Simulation summary

Task: estimate the PBE+D3(BJ) result for S-site Cl (site 2 of 2) in trigonal Sn3S2Se4 (No. 156) (25% Cl substitution).
Answer: a-axis lattice constant 3.811 angstrom, c-axis length 17.82 angstrom, average distance from the impurity site to the 3 nearest atoms 2.848 angstrom and ΔV/V (per-atom volumes) 1.424 %

Q: What does DFT (PBE) give for TaNbO5 (Immm)?
A: The a-axis lattice constant is 3.861 angstrom, the unit-cell parameter b is 7.767 angstrom and the c-axis length is 13.16 angstrom.

Q: What does DFT (PBEsol) give for Mn substituting for Co in CoB (Pnma) (1 in 16)?
A: The a-axis lattice constant is 5.114 angstrom, the unit-cell parameter b is 3.037 angstrom, the c-axis length is 3.892 angstrom, the average distance from the impurity site to the 7 nearest atoms is 2.106 angstrom and the ΔV/V (per-atom volumes) is 0.523 %.

Task: estimate the DFT (PBE) result for rhombohedral ordered In0.5Al0.5P0.5As0.5 (No. 160).
Answer: a-axis lattice constant 4.116 angstrom, c-axis length 20.32 angstrom, mass density 4.139 g cm⁻³, average distance from each atom to its closest neighbor 2.497 angstrom and shortest interatomic distance 2.468 angstrom

Task: estimate the PBE+D3(BJ) result for Sn-site In in monoclinic NbSnTe4 (No. 10) (1 out of 4).
Answer: a-axis lattice constant 6.232 angstrom, unit-cell parameter b 3.745 angstrom, c-axis length 7.425 angstrom, average distance from the impurity site to the 6 nearest atoms 2.988 angstrom and ΔV/V (per-atom volumes) -0.268 %

Task: estimate the PBE+D3(BJ) result for Mo3VS8 (Imm2).
Answer: a-axis lattice constant 3.148 angstrom, unit-cell parameter b 23.72 angstrom and c-axis length 5.458 angstrom

Q: What does DFT (PBE) give for monoclinic ordered W0.5Mo0.5GeSi (No. 12)?
A: The a-axis lattice constant is 8.722 angstrom, the unit-cell parameter b is 3.281 angstrom, the c-axis length is 6.570 angstrom, the mass density is 9.179 g cm⁻³, the average distance from each atom to its closest neighbor is 2.651 angstrom and the lattice angle β of the conventional cell is 112.2 deg.

Q: What does rVV10 give for rhombohedral GeSc2Se2Te2 (No. 160)?
A: The a-axis lattice constant is 3.991 angstrom and the c-axis length is 41.46 angstrom.

In experiments on CsAuBr3 (I4/mmm), a = 7.759, c = 11.308 Å (tetragonal distorted perovskite, powder X-ray diffraction).
Task: estimate the r2SCAN meta-GGA result for tetragonal CsAuBr3 perovskite (No. 139).
Answer: a-axis lattice constant 7.798 angstrom and c-axis length 11.50 angstrom

Q: What does DFT (PBEsol) give for Fe-site Zn in L21 MnFe2Al (1 out of 16) (remark: not the ground state)?
A: The a-axis lattice constant is 5.622 angstrom, the average distance from the impurity site to the 8 nearest atoms is 2.470 angstrom and the ΔV/V (per-atom volumes) is 1.171 %.

Q: What does DFT (PBE) give for rhombohedral InPbTe2 (No. 166)?
A: The a-axis lattice constant is 4.507 angstrom and the c-axis length is 22.66 angstrom.

Task: estimate the r2SCAN meta-GGA result for Nb-site Zr in orthorhombic ordered Ta0.5Nb0.5As (No. 44) (11.1% Zr substitution).
Answer: a-axis lattice constant 3.449 angstrom, unit-cell parameter b 3.466 angstrom, c-axis length 11.80 angstrom, average distance from the impurity site to the 6 nearest atoms 2.669 angstrom and ΔV/V (per-atom volumes) 0.810 %

Task: estimate the DFT (PBEsol) result for Mo substituting for Ti in TiNbH4 (R-3m) (1 in 4).
Answer: a-axis lattice constant 3.144 angstrom, c-axis length 15.41 angstrom, average distance from the impurity site to the 8 nearest atoms 1.896 angstrom and ΔV/V (per-atom volumes) -0.204 %

Task: estimate the r2SCAN meta-GGA result for Te substituting for Bi in cubic Li3Bi (Fm-3m) (1 in 8).
Answer: a-axis lattice constant 6.715 angstrom and ΔV/V (per-atom volumes) 0.619 %

Q: What does r2SCAN+D3(BJ) give for In2Ga2Se3Te (R3m)?
A: The a-axis lattice constant is 3.961 angstrom and the c-axis length is 50.07 angstrom.

Experiment gives Ni3Pb2S2 (R-3m) a = 5.591 Å (powder X-ray diffraction).
Task: estimate the r2SCAN meta-GGA result for Ni3Pb2S2 (R-3m).
Answer: a-axis lattice constant 5.632 angstrom and c-axis length 13.61 angstrom

Q: What does DFT (PBE) give for W substituting for Nb in Li2NbBiO6 (R-3) (1 in 4)?
A: The a-axis lattice constant is 5.268 angstrom, the c-axis length is 14.57 angstrom, the average distance from the impurity site to the 6 nearest atoms is 1.939 angstrom and the ΔV/V (per-atom volumes) is 0.828 %.

Task: estimate the r2SCAN meta-GGA result for monoclinic ordered TiSi0.5Ge0.5 (No. 12).
Answer: a-axis lattice constant 5.746 angstrom, unit-cell parameter b 7.539 angstrom and c-axis length 2.866 angstrom

Task: estimate the r2SCAN meta-GGA result for Si-site Ga (next to 2 Si and 4 Ti) in monoclinic ordered Hf0.25Ti0.75Si2 (No. 5) (1 out of 24).
Answer: a-axis lattice constant 3.565 angstrom, unit-cell parameter b 13.86 angstrom, c-axis length 7.184 angstrom, average distance from the impurity site to the 6 nearest atoms 2.546 angstrom and ΔV/V (per-atom volumes) 0.466 %

Q: What does DFT (PBE) give for NaAsH6 (R-3m)?
A: The a-axis lattice constant is 6.549 angstrom, the c-axis length is 6.161 angstrom, the mass density is 2.263 g cm⁻³, the average distance from each atom to its closest neighbor is 1.742 angstrom and the average nearest-neighbor distance around As (CN = 6) is 1.641 angstrom.

Task: estimate the r2SCAN+D3(BJ) result for W2Mo2S7Te (P3m1).
Answer: a-axis lattice constant 3.210 angstrom and c-axis length 25.18 angstrom

Task: estimate the DFT (PBEsol) result for N-site O (next to 3 In and 3 Sc) in rhombohedral ordered Sc0.75In0.25N (No. 166) (6.25% O substitution).
Answer: a-axis lattice constant 3.200 angstrom, c-axis length 31.18 angstrom, average distance from the impurity site to the 6 nearest atoms 2.315 angstrom and ΔV/V (per-atom volumes) -0.146 %

Task: estimate the DFT (PBEsol) result for Ga substituting for Sn (next to 2 Ge and 2 Si) in Sn2Ge3Si3 (Cm) (12.5% Ga).
Answer: a-axis lattice constant 15.20 angstrom, unit-cell parameter b 4.025 angstrom, c-axis length 7.092 angstrom, average distance from the impurity site to the 4 nearest atoms 2.448 angstrom and ΔV/V (per-atom volumes) -1.386 %

Task: estimate the DFT (PBE) result for Ge-site Bi (site 1 of 2) in monoclinic ordered Si2.5Ge1.5C (No. 5) (1 out of 9).
Answer: a-axis lattice constant 11.45 angstrom, unit-cell parameter b 5.233 angstrom, c-axis length 8.107 angstrom, average distance from the impurity site to the 2 nearest atoms 2.408 angstrom and ΔV/V (per-atom volumes) 2.822 %